First-principles data

cubic spinel zinc orthogermanate was studied in hybrid DFT (HSE06), where its calculated lowest direct bandgap equals 3.47 eV. When Zn2GeO4 (R-3) is measured, the band gap is 4.68 eV. Within DFT (r2SCAN), monoclinic calcium monoaluminate (space group P2/m) is found to have a calculated lowest direct bandgap of 4.66 eV. Within hybrid DFT (HSE06), PbFCl-type strontium fluoride iodide is found to have a calculated lowest direct bandgap of 5.46 eV. LiMg2TcH6 (space group R-3) (no spin) was studied in DFT (r2SCAN), where its calculated lowest direct bandgap equals 3.04 eV. Within hybrid DFT (HSE06), Y2TeS2 (space group Immm) is found to have a calculated lowest direct bandgap of 2.89 eV. Within hybrid DFT (HSE06), rhombohedral Ag2ZrBr6 (space group R-3) is found to have a calculated lowest direct bandgap of 3.03 eV. Within hybrid DFT (HSE06), reidite (ZrSiO4) (space group I41/a) is found to have a calculated lowest direct bandgap of 6.08 eV. hexagonal gallium(II) telluride (space group P6_3/mmc) was studied in DFT (r2SCAN), where its calculated lowest direct bandgap equals 1.27 eV and its calculated Eg (with SOC) equals 0.72 eV. As measured, GaTe (P63/mmc) has a smallest direct gap of 1.45 eV (film, optical transmission). zinc-blende ZnTe was studied in HSE06+D3, where its calculated lowest direct bandgap equals 2.42 eV, its density equals 5.81 g/cm³ and its E_compound − E_competing phases equals -322 meV atom⁻¹. As measured, ZnTe (F-43m) has a band gap of 2.3 eV (bulk) and a density of 5.64 g/cm³ (zincblende). Within hybrid DFT (HSE06), tetragonal Ba4NTe2F (space group P4mm) is found to have a calculated lowest direct bandgap of 1.26 eV. tetragonal Cs2SnBrF5 (space group I4mm) was studied in hybrid DFT (HSE06), where its calculated lowest direct bandgap equals 5.29 eV. β-cadmium indium selenide (space group I-4) was studied in r²SCAN+rVV10, where its calculated lowest direct bandgap equals 1.40 eV. As measured, it has a smallest direct gap of 1.49 eV (β, absorption edge). Within DFT (r2SCAN), Ca6ZrO8 (space group Fm-3m) is found to have a calculated lowest direct bandgap of 4.63 eV. tetragonal CaIF (space group P4/nmm) was studied in DFT (r2SCAN), where its calculated lowest direct bandgap equals 4.85 eV. Within DFT (r2SCAN), monoclinic ordered Na2Hg0.25Cd0.75Cl4 (space group Pm) is found to have a calculated lowest direct bandgap of 2.24 eV. orthorhombic Rb3TlNb4N8 (space group P2_12_12_1) was studied in DFT (r2SCAN), where its calculated lowest direct bandgap equals 2.25 eV. Within hybrid DFT (HSE06), KTeF5 (space group Pbcm) is found to have a calculated lowest direct bandgap of 7.00 eV and a calculated Eg (with SOC) of 6.79 eV. Within hybrid DFT (HSE06), hexagonal Ag3Mg2TaO6 (space group P6_322) is found to have a calculated lowest direct bandgap of 2.99 eV. hexagonal CoAuO2 (space group P6_3/mmc) was studied in hybrid DFT (HSE06), where its calculated lowest direct bandgap equals 2.43 eV. delafossite-type NdCuO2 was studied in DFT (r2SCAN) (remark: 4f levels left out), where its calculated lowest direct bandgap equals 2.74 eV. In the lab, it shows an optical gap of 3.14 eV (powder). rhombohedral CdAl2O(BO3)2 (space group R32) was studied in hybrid DFT (HSE06), where its calculated lowest direct bandgap equals 5.48 eV. Within hybrid DFT (HSE06), Cs2NaSbI6 (space group P21/c) is found to have a calculated lowest direct bandgap of 2.93 eV. cubic caesium hexachlorogermanate (space group Fm-3m) was studied in hybrid DFT (HSE06), where its calculated lowest direct bandgap equals 3.41 eV. Within r²SCAN+rVV10, trigonal Gd2SnI2 (space group P-3m1) is found to have a calculated lowest direct bandgap of 0.53 eV.